Calculated properties

## Mg15Ni16CrO32 in I4/mmm, #139
r²SCAN+U results
volume: 9.2 Å³/atom

## LiBa4BiTe3 in Pnma, #62
r²SCAN+rVV10 results
volume: 40.1 Å³/atom

## h-ditungsten trinitride, non-spin-polarized
r2SCAN results
volume: 11.5 Å³/atom

## BeGa2SnAs4 in I-42m, #121
r2SCAN results
volume: 22.5 Å³/atom

## Ti4Al2Bi in Fmmm, #69
r2SCAN results
volume: 19.3 Å³/atom

## Ti24Sn12O in P-62m, #189, non-spin-polarized
r2SCAN results
volume: 18.0 Å³/atom

## TaS3 in C2/m, no spin
r²SCAN+rVV10 results
volume: 18.2 Å³/atom
experimental value: TaS3 (P21/m): volume = 18.55 Å³/atom (293 K, diffraction)

## Ca5Ga2 in C2/c, #15
r2SCAN results
volume: 32.7 Å³/atom